DFT results

r²SCAN gives dicalcium ruthenate (Cmce) a density of states at the Fermi level of 0.18 per eV per atom. HSE06 predicts that half-Heusler yttrium platinum antimonide has a theoretical band gap Eg of 0.8 eV. When it is measured, the band gap is 0.16 eV (high-temperature resistivity).